Computed values

We ran DFT (PBE) on monoclinic NaLiGe$_{2}$Si$_{2}$N$_{6}$ [Cm, No. 8] and found that its calculated electronic band gap is 3.33 eV.
When monoclinic TiZrO$_{4}$ [Pc, No. 7] is calculated with DFT (PBEsol), the calculated electronic band gap is 2.89 eV. As measured, TiZrO4 (alloy, Pbcn) has a band gap of 3.65 eV (diffuse reflectance at room temperature).
When a (1 0 0) slab of tetragonal Ga$_{2}$AlAsSb$_{2}$ [I$\bar{4}$m2, No. 119] (thickness t = 8.0 Å) is calculated with DFT (PBEsol), the calculated electronic band gap is 0.00 eV.
When a (0 0 1) slab of orthorhombic Ru$_{2}$Pt [Immm, No. 71] (thickness t = 16.5 Å) is calculated with r2SCAN+D3(BJ)-ATM, the calculated electronic band gap is 0.00 eV.
When tetragonal HfSnSi$_{2}$O$_{8}$ [I$\bar{4}$m2, No. 119] is calculated with PBE0, the calculated electronic band gap is 5.41 eV.
We ran HSE06@PBE on a (0 0 1) slab of tetragonal Na$_{4}$OBr$_{2}$ [I4/mmm, No. 139] (thickness t = 7.3 Å) and found that its calculated electronic band gap is 3.77 eV.
When a thin film exposing the (001) face of PtCu$_{4}$ (t$_{film}$ ≈ 13 Å, surface ∥ parent {110}_cubic) is calculated with DFT (PBEsol), the calculated electronic band gap is 0.00 eV.
We ran DFT (PBE) on a (0 0 1) slab of B1 lanthanum monotelluride (thickness t = 16.2 Å) and found that its calculated electronic band gap is 0.00 eV. When bulk LaTe (NaCl type, Fm-3m) is measured, the band gap is 0 eV (a metal, no gap).
We ran HSE06@PBE on the (101) surface of RbInTe2 [I4/mcm] (8.5 Å film) and found that its calculated electronic band gap is 2.15 eV.
When a (10$\bar{1}$0) slab of hexagonal W$_{2}$MoN$_{3}$ [P$\bar{6}$2m, No. 189] (thickness t = 8.6 Å) is calculated with DFT (r2SCAN), the calculated electronic band gap is 0.00 eV.
When orthorhombic Cd$_{2}$SSe [Pmn2$_{1}$, No. 31] is calculated with DFT (r2SCAN), the calculated electronic band gap is 1.18 eV.
When alpha-Ga2O3 [R-3c] is calculated with DFT (LDA), the calculated electronic band gap is 2.69 eV. In experiments on it, the band gap is 5.1 eV (α, corundum).
When monoclinic Sc$_{9}$Al$_{2}$InN$_{12}$ [C2/m, No. 12] is calculated with HSE03, the calculated electronic band gap is 1.30 eV.
When a two-dimensional (2D) nanosheet of hexagonal PbZnTe$_{2}$ [P6$_{3}$mc, No. 186] (thickness of 3 layers) is calculated with hybrid DFT (HSE06), the calculated electronic band gap is 1.01 eV.
We ran DFT (PBEsol) on a (0001) slab of rhombohedral InGaO$_{3}$ [R$\bar{3}$, No. 148] (thickness t = 4.7 Å) and found that its calculated electronic band gap is 1.32 eV. Measurements on bulk InGaO3 (β-Ga2O3 type, C2/m) find a band gap of 3.3 eV (approximate).
When tetragonal GeSc$_{2}$Te$_{4}$ [I$\bar{4}$m2, No. 119] is calculated with SCAN, the calculated electronic band gap is 0.38 eV.
We ran PBE0@PBE on 3R-molybdenum disulphide [R3m, No. 160] and found that its calculated electronic band gap is 1.93 eV.
We ran hybrid DFT (HSE06) on a sheet of BN [P-6m2] (1 layer) (remark: doubtful: differences from other cells or methods may come from unequal k-meshes, smearings or other settings) and found that its calculated electronic band gap is 5.63 eV. Experimentally, BN (P-6m2) has an optical gap of 5.83 eV (film, 1 layer, UV-vis absorption).
We ran DFT (PBEsol) on the (11-20) surface of Al2AsBi [P3m1] (6.4 Å film) and found that its calculated electronic band gap is 0.24 eV.
When tetragonal BaCaCu$_{4}$O$_{4}$ [I$\bar{4}$m2, No. 119] is calculated with PBE+U, the calculated electronic band gap is 1.76 eV.
We ran DFT (PBE) on the (0001) surface of beta-Si3N4 [P63/m] (4.4 Å film) and found that its calculated electronic band gap is 1.25 eV. In the lab, bulk Si3N4 (Fd-3m) shows a band gap of 4.85 eV (powder, soft X-ray emission and absorption).
We ran HSE06@PBE on a (11$\bar{2}$0) slab of 3R-silver indium oxide (thickness t = 9.9 Å) and found that its calculated electronic band gap is 1.58 eV. Measurements on AgInO2 (R-3m) find an optical gap of 2.1 eV (from a Tauc plot, at an unstated temperature, by diffuse reflectance, on a powder).
When orthorhombic lithium indium selenide [Pna2$_{1}$, No. 33] is calculated with HSE06@PBE, the calculated electronic band gap is 2.51 eV. In the lab, LiInSe2 (Pna21) shows a band gap of 2.83 eV (298 K).
When a (0 1 0) slab of orthorhombic In$_{3}$AsSb$_{2}$ [Imm2, No. 44] (thickness t = 13.8 Å) is calculated with PBE0+D3(BJ), the calculated electronic band gap is 1.38 eV.
We ran DFT (PBEsol) on a (1 0 0) slab of orthorhombic RuVO$_{4}$ [Cmmm, No. 65] (thickness t = 13.0 Å) and found that its calculated electronic band gap is 0.00 eV.
We ran DFT (PBEsol) on the (001) surface of rutile MgF2 [P42/mnm] (13.7 Å film) and found that its calculated electronic band gap is 6.11 eV. Experimentally, bulk MgF2 (P42/mnm) has an optical gap of 11.8 eV (single crystal).
When a (11$\bar{2}$0) slab of trigonal NbTaC [P3m1, No. 156] (thickness t = 7.8 Å) is calculated with DFT (PBE), the calculated electronic band gap is 0.00 eV.
We ran HSE06@PBE on Al2SiO5 [Cmcm] and found that its calculated electronic band gap is 7.56 eV. As measured, Al2SiO5 (Pnma) has a band gap of 9.1 eV (single crystal, XPS valence edge plus core-level electron energy loss onset).
When a two-dimensional (2D) nanosheet of monoclinic TlGeF$_{3}$ [P2$_{1}$/m, No. 11] (thickness of 2 layers) is calculated with HSE06@PBE, the calculated electronic band gap is 4.39 eV.
When Cd3Hg3Be2Zn4S12 [Cm] is calculated with HSE06@PBE, the calculated electronic band gap is 1.73 eV.
When the (001) surface of ZnTa2O6 [C2] (17.5 Å film) is calculated with HSE06@PBE, the calculated electronic band gap is 5.63 eV. Experiment gives bulk ZnTa2O6 (Pbcn) a band gap of 4.36 eV.
We ran HSE06@PBE on tetragonal BaSrZr$_{2}$O$_{6}$ [I$\bar{4}$2m, No. 121] and found that its calculated electronic band gap is 5.32 eV.